First-principles data

| formula | symmetry | system | functional | remark | result | experimental value |
|---|---|---|---|---|---|---|
| CsW2Se6 | Fd-3m | - | DFT-PBE | - | crystal density 5.537 g/cm^3; average nearest-neighbor distance 2.684 angstrom; unit-cell parameter a 13.27 angstrom; mean Se-site bond distance (CN = 2) 2.508 angstrom | - |
| In6GaAs7 | R3m | -0.5% biaxial strain in the (0001) plane | DFT-PBE | - | volume 28.6 Å³/atom | - |
| α-manganese bismuthide | - | - | DFT-PBEsol | - | mean density of states in a window of roughly ±0.2 eV centred on E<sub>F</sub> 0.492 states/eV per atom; avg. Fermi velocity v<sub>F</sub> 5.667 10⁵ m/s; near-E<sub>F</sub> spin polarization 6.15 %; largest local spin magnetic moment μ<sub>spin</sub> 3.290 μ_B | ordered moment = 3.8 μB (powder, for Mn, 293 K, form factor extrapolated to H = 0, neutron diffraction) |
| ZrS<sub>2</sub> (zirconium(IV) sulfide) | - | freestanding sheet | DFT-PBEsol | - | calculated energy gap 1.03 eV | - |
| GeO (germanium(II) oxide) | - | freestanding sheet | MS2 | - | electron affinity (EA) 3.46 eV | - |
| Mg2Zn2S2SeTe | P1 | -2% biaxial strain in the (001) plane | DFT-PBE | - | volume 24.3 Å³/atom | - |
| B<sub>12</sub>PbSn | P4/mmm | pressurized to 6 GPa | DFT-PBE | - | unit-cell parameter a 4.160 angstrom; lattice constant c 8.319 angstrom; crystal density 5.256 g/cm^3; average nearest-neighbor distance 1.877 angstrom; shortest B–neighbor distance in the first coordination shell 1.673 angstrom; longest B–neighbour distance in the first coordination sphere 1.756 angstrom | - |
| beta-tin(IV) nitride | - | - | PET-OMat-S (machine-learned potential) | - | volume 17.1 Å³/atom | - |
| TiO2(B) | C2/m | - | GFN1-xTB (tight binding) | - | volume 10.6 Å³/atom | TiO2 (P42/mnm): volume = 10.41 Å³/atom (diffraction) |
| IrNiSi | F-43m | - | DFT-r2SCAN | - | mean density of states in a window of roughly ±0.2 eV centred on E<sub>F</sub> 0.818 states/eV per atom; avg. Fermi velocity v<sub>F</sub> 3.617 10⁵ m/s | - |
| MnZn | Pm-3m | - | revPBE | not the ground state | mean density of states in a window of roughly ±0.2 eV centred on E<sub>F</sub> 0.723 states/eV per atom; avg. Fermi velocity v<sub>F</sub> 3.373 10⁵ m/s; near-E<sub>F</sub> spin polarization -38.00 %; largest local spin magnetic moment μ<sub>spin</sub> 3.324 μ_B | Mn0.50Zn0.50 (alloy, β1, CsCl type, Pm-3m): ordered moment = 3.4 μB (for Mn, canted, total Mn moment, neutron diffraction) |
| FeZnSi2O6 | C2/c | - | DFT-r2SCAN | - | magnetic moment 0.40 μB/atom | - |
| Ru<sub>3</sub>Pd<sub>2</sub>Ge<sub>2</sub>Si<sub>3</sub> | Cmmm | pressurized to 1.5 GPa | r²SCAN+D3(BJ) | - | mean density of states in a window of roughly ±0.2 eV centred on E<sub>F</sub> 0.273 states/eV per atom | - |
| ordered Ga<sub>0.25</sub>Al<sub>0.75</sub>N | P-43m | +2% biaxial strain parallel to (001) | DFT-PBE | - | static ε<sub>r</sub> 9.3 | - |
| ordered Sn<sub>0.125</sub>Ge<sub>0.625</sub>Si<sub>0.25</sub> | P3m1 | - | PW91 | - | volume 24.3 Å³/atom | - |
| Mg<sub>3</sub>InAlO<sub>6</sub> | R3m | - | SevenNet-0 (machine-learned potential) | without LO-TO splitting | top zone-centre optical mode 732 cm⁻¹ | - |
| ordered Zr<sub>0.5</sub>Ti<sub>0.5</sub>O<sub>2</sub> | P-4m2 | pressurized to 10 GPa | DFT-PBE | doubtful | electron effective mass m* 0.98 m_e | - |
| Ba<sub>3</sub>O<sub>2</sub>Se | I4/mmm | - | DFT-PBEsol | - | unit-cell parameter a 4.287 angstrom; lattice constant c 17.57 angstrom; crystal density 5.381 g/cm^3; average nearest-neighbor distance 2.700 angstrom | - |
| SiO<sub>2</sub> (silicon dioxide) | I-4m2 | - | DFT-PBEsol | - | volume 21.2 Å³/atom | SiO2 (P3221): volume = 12.56 Å³/atom (298 K, diffraction) |
| Bi<sub>2</sub>FeAlO<sub>6</sub> | R3 | - | DFT-PBE | - | unit-cell parameter a 5.540 angstrom; lattice constant c 13.85 angstrom; crystal density 8.077 g/cm^3; average nearest-neighbor distance 2.005 angstrom; shortest O–neighbor distance in the first coordination shell 1.896 angstrom; longest O–neighbour distance in the first coordination sphere 2.011 angstrom | - |
| YGa<sub>3</sub>N<sub>4</sub> | P3m1 | - | PET-OMat-S (machine-learned potential) | - | formation enthalpy -0.64 eV/atom | - |
| Fe<sub>7</sub>Co | Im-3m | - | DFT-PBE | - | magnetic moment 2.20 μB/atom | - |
| ordered In<sub>0.125</sub>Al<sub>0.875</sub>N | Cm | lattice fixed to that of GaAl<sub>7</sub>N<sub>8</sub> | DFT-PBEsol | - | calculated direct gap E<sub>g</sub>,dir 2.805 eV | - |
| Mg2CdHgTe4 | Cm | +1.5% biaxial strain in the (001) plane | HSE06@PBE | - | calculated direct gap E<sub>g</sub>,dir 1.665 eV | - |
| Ba<sub>2</sub>LaNbO<sub>6</sub> | C2/m | -2.4% biaxial strain parallel to (001) | DFT-PBEsol | without LO-TO splitting | top zone-centre optical mode 765 cm⁻¹ | - |
| AgCo<sub>2</sub>Ni | P4mm | - | WC | - | magnetic moment 0.97 μB/atom | - |
| ordered PdTeSe<sub>0.5</sub>S<sub>0.5</sub> | P3m1 | - | DFT (LDA) | - | mean density of states in a window of roughly ±0.2 eV centred on E<sub>F</sub> 0.424 states/eV per atom | - |
| 1T-SnSe2 | P-3m1 | +5.4% shear strain between [1-100] and [0001] | rev-vdW-DF2 | - | lowest q = 0 optical phonon frequency ν<sub>opt</sub> (minus sign if imaginary) 116.3 cm⁻¹ | - |
| Ir2PtNiSi4 | Pm | +2.4% biaxial strain in the (100) plane, other dimensions held | DFT-PBEsol | - | average nearest-neighbor distance 2.408 angstrom; shortest Pt–neighbor distance in the first coordination shell 2.417 angstrom; longest Pt–neighbour distance in the first coordination sphere 3.077 angstrom | - |
| Fe2CoMnB4 | Pm | - | DFT-PBEsol | - | magnetic moment 0.52 μB/atom | - |
| Ru<sub>3</sub>NiPt<sub>2</sub>Al<sub>6</sub> | Cmmm | - | DFT (LDA) | - | calculated energy gap 0.00 eV | - |
| Ta<sub>4</sub>Ru<sub>2</sub>C<sub>3</sub>N<sub>3</sub> | P-62m | - | DFT-PBEsol | - | formation enthalpy -0.49 eV/atom | - |